r2SCAN meta-GGA run on Fe-Ni-Ga compound Fe₄NiGa₂ in R3̄m finished: total magnetic moment per atom = 1.43 μB per atom
HSE06 hybrid DFT run on paramelaconite (Cu₄O₃), -0.8% biaxial strain in the (110) plane finished: total magnetic moment per atom = 0.29 μB per atom
HSEsol run on yttrium manganese carbide (YMnC₂) in Cmcm, spins up-up-down-down finished: total magnetic moment per atom = 0.00 μB per atom
GGA-PBEsol run on Ru-Cu-Ag compound RuCu₄Ag₄ in I4/mmm finished: total magnetic moment per atom = 0.08 μB per atom
rev-vdW-DF2 run on titanium manganese selenide (TiMnSe₄) in P2/m finished: total magnetic moment per atom = 0.44 μB per atom
GGA-PBEsol run on C15 ErAl₂, +2.4% biaxial strain in the (001) plane (remark: doubtful: the run may have ended in a false, metastable or unconverged electronic or spin state) finished: total magnetic moment per atom = 0.80 μB per atom [observed: unstrained ErAl2 (Fd-3m): saturation moment per atom = 2.567 μB (single crystal, 2 K, SQUID magnetometry at 7 T along the easy axis [111])]
HSE06 hybrid DFT run on CoTiF6 in Fm-3m finished: total magnetic moment per atom = 0.38 μB per atom
r2SCAN meta-GGA run on Mg-V-Co-Ga compound MgVCo₄Ga₂ in P4/mmm finished: total magnetic moment per atom = 0.18 μB per atom
SCAN+rVV10 run on Mo-Mn-Al compound MoMn₂Al₅ in I4/mmm, -3% uniaxial strain along [100] finished: total magnetic moment per atom = 0.64 μB per atom
r2SCAN meta-GGA run on Cr-Au compound CrAu₃ in Pm3̄m, +2% biaxial strain in the (001) plane, other dimensions held finished: total magnetic moment per atom = 1.15 μB per atom
vdW-DF-cx run on HfZrMoTiO₈ in P222 finished: total magnetic moment per atom = 0.17 μB per atom
r2SCAN meta-GGA run on manganese iridium oxide (MnIrO₄) in P2/m, +2% biaxial strain in the (100) plane (remark: doubtful) finished: total magnetic moment per atom = 0.33 μB per atom
r2SCAN+D3(BJ)+SOC run on C₁₀H₂₄Cu₂N₄O₈ in P1̄, at 8 GPa (remark: not the ground state) finished: total magnetic moment per atom = 0.04 μB per atom
r2SCAN meta-GGA run on CoInNi4 in Pm finished: total magnetic moment per atom = 0.65 μB per atom
r2SCAN meta-GGA run on chromium indium telluride (CrInTe₄) in P2/m, -3% uniaxial strain along [010] finished: total magnetic moment per atom = 0.00 μB per atom
GGA-PBEsol run on Cr-Fe-Ir compound CrFeIr₂ in Pmmm, +1% biaxial strain in the (001) plane (remark: doubtful) finished: total magnetic moment per atom = 0.50 μB per atom
HSE06 hybrid DFT run on Pt-Pd-Ni compound Pt₂PdNi₃ in P3m1 finished: total magnetic moment per atom = 0.70 μB per atom
GGA-PBEsol run on In-Ni compound InNi₄ in Immm finished: total magnetic moment per atom = 0.23 μB per atom
r2SCAN-L run on Li-Sc-Pd-Ni compound LiScPdNi in F4̄3m, on the lattice of MgScPdNi finished: total magnetic moment per atom = 0.00 μB per atom
GGA-PBEsol run on RuPd₃Ge₂Si₂ in P4mm, +1.5% biaxial strain in the (001) plane finished: total magnetic moment per atom = 0.06 μB per atom
LDA (VWN) run on Fe-Pb compound Fe₅Pb in P4/mmm finished: total magnetic moment per atom = 2.11 μB per atom
v2-sregTM run on Co-Pd compound Co₃Pd in P6₃/mmc, spins alternating (0001) planes finished: total magnetic moment per atom = 0.00 μB per atom
rev-vdW-DF2 run on molybdenum zirconium vanadium sulfide (MoZrVS₆) in P3m1 finished: total magnetic moment per atom = 0.11 μB per atom
HISS run on Ir-Ni-Ag compound IrNi₄Ag in P3m1 finished: total magnetic moment per atom = 0.77 μB per atom
GGA-PBEsol run on Co3Pt2Cu in C2/m, -2.25% biaxial strain in the (001) plane, other dimensions held finished: total magnetic moment per atom = 0.93 μB per atom
AM05 run on Co-Al-Cu compound Co₅AlCu in I4mm finished: total magnetic moment per atom = 0.92 μB per atom
HSE06 hybrid DFT run on Pt-Fe-Ni compound PtFe₄Ni₃ in C2 finished: total magnetic moment per atom = 1.87 μB per atom
GGA-PBEsol run on Co-Pd compound CoPd in R3̄m, at 12 GPa finished: total magnetic moment per atom = 1.06 μB per atom [observed: CoPd (phase not stated) at ambient pressure: saturation moment per atom = 1.16 μB]
rev-vdW-DF2 run on CuAs₂O₆ in P1̄, -2.4% uniaxial strain along [010] finished: total magnetic moment per atom = 0.11 μB per atom
r2SCAN meta-GGA run on wolframite NiWO₄, +2% biaxial strain in the (010) plane, other dimensions held finished: total magnetic moment per atom = 0.33 μB per atom
HSE06 hybrid DFT run on cerium molybdenum oxide (Ce₂MoO₆) in I4̄2m finished: total magnetic moment per atom = 0.22 μB per atom
GGA-PBEsol run on Fe-Al compound Fe₇Al₂ in P3̄m1, at 2.5 GPa finished: total magnetic moment per atom = 1.52 μB per atom